Simulation summary

Compound; Symmetry; Case; Theory; Volume [Å³/atom]; experiment
rhombohedral ZnInNS; R3m; -; r2SCAN+rVV10; 17; -
hexagonal Sc2SbTe; P63/mmc; -; r2SCAN+rVV10; 25; -
hexagonal RbBaP; P63/mmc; -; r2SCAN+rVV10; 32; -
Pb2ZrO6; Pbcn; -; hybrid DFT (HSE06); 13; -
A15 wolfram; -; -; DFT (r2SCAN); 16; volume = 16.42 Å³/atom (diffraction)
tetragonal NaBiSe2; I41/amd; -; r2SCAN+rVV10; 26; -
trigonal Mn2Be6SnAs6; P-31m; -; DFT (r2SCAN); 17; -
Ra3GaN3; P63/m; -; DFT (r2SCAN); 25; -
orthorhombic HfTaSbTeO10; Imm2; spin polarization neglected; hybrid DFT (HSE06); 14; -
cubic LiNiAl2; Fm-3m; -; r2SCAN+rVV10; 12; -
monoclinic cupric tungstate; P21/c; -; r2SCAN+U; 15; CuWO4 (P-1): volume = 11.10 Å³/atom (diffraction)
BeCo2N2; Pm; -; DFT (r2SCAN); 9; -
tetragonal LiGaGe2N4; I-42m; -; r2SCAN+rVV10; 11; -
trigonal BeZrN2; P3m1; -; DFT (r2SCAN); 11; -
monoclinic BaMg2BiSb; P2/m; -; DFT (r2SCAN); 33; -
orthorhombic NaSr2Nb5O10; Pmc21; -; DFT (r2SCAN); 13; -